Experiment gives KCdCl3 (Pnma) a formation enthalpy of -844.7 kJ/mol (298 K, quoted from Glushko's handbook). Calculations on potassium cadmium trichloride (KCdCl₃) in Pnma, No. 62 (spin polarization neglected) with r²SCAN+rVV10 yield an E_f of -1.7 eV per atom.

Calculations on Nb2Ga3 in Fdd2 with r2SCAN yield an E_f of -0.4 eV per atom.

In experiments on InSe (R3m), the formation enthalpy is -118 kJ/mol (at 298 K). With r²SCAN+rVV10, we obtain for gamma-indium monoselenide an E_f of -0.7 eV per atom.

Measurements on AlLiSi2O6 (C2/c) find a formation enthalpy of -3055 kJ/mol (α-spodumene). With r2SCAN, we obtain for AlLiSi₂O₆ in C2/c, No. 15 an E_f of -3.0 eV per atom.

Calculations on Al₅Sc₃O₁₂ in Ia3̄d, No. 230 with PBE0 yield an E_f of -3.4 eV per atom.

Calculations on Mg₆Ca₆Ba in Immm, No. 71 with r2SCAN yield an E_f of 0.0 eV per atom.

With r2SCAN, we obtain for BiIn₅Ca₂ in Pbam, No. 55 an E_f of -0.4 eV per atom.

Calculations on Ag2MnV2O7 in P-421m with r²SCAN+U yield an E_f of -1.8 eV per atom.